{"compound": "delafossite CuAlO₂", "space_group": "R3̄m", "system": "-0.75% uniaxial deformation along [112̄0]", "observed": "unstrained CuAlO2 (delafossite, R-3m): thermal conductivity 3.5 W/(m K) (298 K, bulk material)", "method": "PBEsol", "lowest optical phonon at the zone centre (negative if imaginary) [cm⁻¹]": 151.3, "mean lattice thermal conductivity at 300 K [W/(m K)]": 64.06, "lattice thermal conductivity across the c axis at 300 K [W/(m K)]": 58.74, "lattice thermal conductivity along the c axis at 300 K [W/(m K)]": 74.71, "mean lattice thermal conductivity at 300 K with a single isotope of each element [W/(m K)]": 64.96}
{"compound": "O3-NaScO₂", "system": "external pressure of 4 GPa", "method": "HSEsol", "calculated band gap [eV]": 5.80}
{"compound": "TiVB2", "space_group": "P4/mmm", "system": "on the lattice of TiVC2", "method": "PBEsol", "calculated band gap [eV]": 0.00}
{"compound": "HfZrN2", "space_group": "R3m", "method": "PBEsol", "energy of formation [eV per atom]": -1.53}
{"compound": "Mg₃Sn₂S₂", "space_group": "R3̄m", "method": "r2SCAN", "remark": "without LO-TO splitting", "top optical phonon [cm⁻¹]": 378}
{"compound": "C15 LaRh₂", "space_group": "Fd3̄m", "method": "PET-MAD-S 1.6 (machine-learned potential)", "bulk modulus [GPa]": 135}
{"compound": "scheelite-type CaMoO₄", "space_group": "I4₁/a", "method": "LDA", "mean electron mass [electron masses]": 2.62}
{"compound": "HfNiGe", "space_group": "F4̄3m", "method": "PET-OMat-S (machine-learned potential)", "shear modulus (Hill average) [GPa]": 84.36, "Young's modulus (Hill average) [GPa]": 211.2, "elastic constant C11 [GPa]": 252.3, "elastic constant C12 [GPa]": 86.68, "elastic constant C44 [GPa]": 85.42, "Poisson's ratio (Hill average)": 0.252}
{"compound": "Li₂RhIn", "space_group": "F4̄3m", "method": "PBEsol", "elastic constant C44 [GPa]": 50.14, "Poisson's ratio (Hill average)": 0.346}
{"compound": "ZnSe", "observed": "highest zone-centre phonon 205 cm⁻¹ (zinc blende, powder, 300 K, Raman scattering)", "method": "PET-MAD-S 1.6 (machine-learned potential)", "remark": "without LO-TO splitting", "top optical phonon [cm⁻¹]": 209}
{"compound": "gamma-Mg₂GeO₄", "system": "+2.25% (001) biaxial strain", "observed": "unstrained Mg2GeO4 (Fd-3m): volume 10.01 Å³/atom (diffraction)", "method": "PET-MAD-S 1.6 (machine-learned potential)", "volume [Å³ per atom]": 10.3}
{"compound": "RbKBr₂", "space_group": "P4/mmm", "method": "PET-OMAD-S (machine-learned potential)", "transverse speed of sound in a polycrystal [km/s]": 1.531, "elastic Debye temperature [K]": 151.4}
{"compound": "GaAl3As4", "space_group": "P-4m2", "method": "PBEsol", "lattice constant a [Å]": 4.017, "lattice constant c [Å]": 11.34, "density [g/cm³]": 4.086, "mean distance to the nearest neighbour [Å]": 2.458}
{"compound": "CdZnTe₂", "space_group": "P3m1", "method": "B3PW91", "calculated band gap [eV]": 1.85}
{"compound": "RbLi3I4", "space_group": "Pm-3m", "method": "PBEsol", "mean electronic relative permittivity": 3.663, "long-wavelength refractive index (mean over directions)": 1.914, "birefringence (extraordinary less ordinary index)": 0.000}
{"compound": "wurtzite BeO", "space_group": "P6₃mc", "system": "-0.5% (0001) biaxial strain", "observed": "unstrained BeO (P63mc): volume 6.90 Å³/atom (diffraction)", "method": "PBE", "volume [Å³ per atom]": 7.0}
{"compound": "BeHgS2", "space_group": "R3m", "method": "LAK", "lowest optical phonon at the zone centre (negative if imaginary) [cm⁻¹]": 52.90}
{"compound": "cubic VFeSb", "system": "external pressure of 4 GPa", "method": "PBEsol", "volume [Å³ per atom]": 15.3}
{"compound": "Ta2AgAl5", "space_group": "P4/mmm", "method": "PET-OMAD-S (machine-learned potential)", "bulk modulus [GPa]": 134}
{"compound": "Li₅Zr₂", "space_group": "R3̄m", "method": "PBEsol", "resistivity at 300 K [μΩ cm]": 78.4}
{"compound": "cubic BN", "system": "+1% (111) biaxial strain", "observed": "BN (hexagonal layered, P63/mmc): smallest direct gap 6.36 eV (film, 300 K, photocurrent excitation spectroscopy)", "method": "GLLB-SC", "calculated smallest direct gap [eV]": 11.17}
{"compound": "MgBeSe₂", "space_group": "P3m1", "method": "PBEsol", "lowest optical phonon at the zone centre (negative if imaginary) [cm⁻¹]": 66.62, "mean lattice thermal conductivity at 300 K [W/(m K)]": 15.22, "lattice thermal conductivity across the c axis at 300 K [W/(m K)]": 16.73, "lattice thermal conductivity along the c axis at 300 K [W/(m K)]": 12.20, "mean lattice thermal conductivity at 300 K with a single isotope of each element [W/(m K)]": 16.47}
{"compound": "NiCuAl₂", "space_group": "P4/mmm", "method": "PBE", "calculated band gap [eV]": 0.00}
{"compound": "B1 SrTe", "method": "WC", "mean electron mass [electron masses]": 0.33}